Within DFT (LDA), wurtzite BeO [P63mc] is found to have a theoretical smallest direct gap of 7.535 eV. Experiment gives it a band gap of 10.59 eV (ground-state structure, not zinc-blende; at Γ).

Within HSE06@PBE, half-Heusler YPtSb (at 0.5 gigapascals) is found to have a theoretical smallest direct gap of 0.979 eV. As measured, YPtSb (F-43m) at ambient pressure has a band gap of 0.16 eV (high-temperature resistivity).

Within HSE06@PBE, MgZnO2 [P4/mmm] (+3% shear strain between [001] and [100]) is found to have a theoretical smallest direct gap of 4.465 eV. Measurements on MgZnO2 (alloy, P63mc) find a band gap of 4.5 eV (film).

Within DFT (r2SCAN), trigonal TiSiC₂ [P3m1] (uniaxial [112̄0] strain of +0.75%) (remark: doubtful: the k-points may have missed a band edge, or a crossing of bands) is found to have a theoretical smallest direct gap of 1.252 eV.

Within DFT (LDA), tetragonal Li₂CaPbO₄ [I4̄2m] is found to have a theoretical smallest direct gap of 1.720 eV.

Within HSE06@PBE, MgGeN2 [I-42d] is found to have a theoretical smallest direct gap of 3.908 eV. Experiment gives MgGeN2 (Pna21) a band gap of 4.28 eV (film, optical transmittance).

Within DFT (PBE), cubic HfNiGe [F4̄3m] ((001) biaxial strain, ε∥ = -3.6%, ε⊥ = 0) is found to have a theoretical smallest direct gap of 1.145 eV.

InAlSb2 [P-4m2] was studied in hybrid DFT (HSE06), where its theoretical smallest direct gap equals 1.145 eV.

rock-salt CaSe [Fm3̄m] was studied in hybrid DFT (HSE06), where its theoretical smallest direct gap equals 4.098 eV. Experiment gives CaSe (Fm-3m) a smallest direct gap of 4.9 eV.

GeSi3 [P3m1] (-0.5% uniaxial strain along [0001]) was studied in GW (G₀W₀@PBE), where its theoretical smallest direct gap equals 1.175 eV.

tetragonal Ga₂AlAs₃ [I4̄m2] (uniaxial [100] strain of +2.25%) was studied in PBE0, where its theoretical smallest direct gap equals 2.081 eV.

antifluorite K₂PtCl₆ [Fm3̄m] was studied in HSE06@PBE, where its theoretical smallest direct gap equals 3.119 eV.

rhombohedral CdGeN₂ [R3̄m] was studied in PBE0@PBE, where its theoretical smallest direct gap equals 2.566 eV.

Within HSE06@PBE, scheelite-type SrMoO₄ [I4₁/a] is found to have a theoretical smallest direct gap of 5.559 eV.

Within hybrid DFT (HSE06), cubic CsAu [Pm3̄m] ((001) biaxial strain, ε∥ = +1%, ε⊥ = 0) is found to have a theoretical smallest direct gap of 1.584 eV.

Within HSE06@PBE, MgO (sheared by +1.12% between the [001] and [110] axes) is found to have a theoretical smallest direct gap of 6.425 eV. Experiment gives unstrained MgO (Fm-3m) a band gap of 7.7 eV (approximate).

Within HSE06@PBE, LiI [P63mc] is found to have a theoretical smallest direct gap of 5.310 eV. Experimentally, LiI (P63mc) has an optical gap of 6.12 eV (film, exciton spectrum).

Within HSE06@PBE, famatinite InGa₃As₄ is found to have a theoretical smallest direct gap of 0.851 eV. In the lab, In0.25Ga0.75As (alloy, F-43m) shows a band gap of 1.18 eV (film, strained on GaAs, optical measurement).

zinc-blende BeS (at 12 gigapascals) was studied in HSE06@PBE, where its theoretical smallest direct gap equals 6.809 eV.

rutile SnO₂ [P4₂/mnm] ((001) plane strained biaxially by -0.8%) was studied in HSE06@PBE, where its theoretical smallest direct gap equals 2.779 eV. When unstrained SnO2 (P42/mnm) is measured, the band gap is 3.6 eV (bulk).

Within DFT (PBEsol), rhombohedral K₂SrC₂O₆ [R3̄m] (in the K₂CaC₂O₆ lattice) is found to have a theoretical smallest direct gap of 4.155 eV.

6H-SiC [P6₃mc] (+1.6% strain along the [0001] axis, no transverse cell relaxation) was studied in GFN1-xTB (tight binding), where its theoretical smallest direct gap equals 2.941 eV. In the lab, unstrained SiC (cubic, F-43m) shows a smallest direct gap of 6.0 eV (300 K).

B1 MgTe was studied in GW (G₀W₀@PBE), where its theoretical smallest direct gap equals 3.183 eV. In experiments on MgTe (F-43m), the band gap is 3.5 eV (quoted in the Experimental column of Table 1).

Within PBE+D3(BJ), orthorhombic SiS2 [Ibam] (+2.4% biaxial strain in the (100) plane) is found to have a theoretical smallest direct gap of 3.052 eV.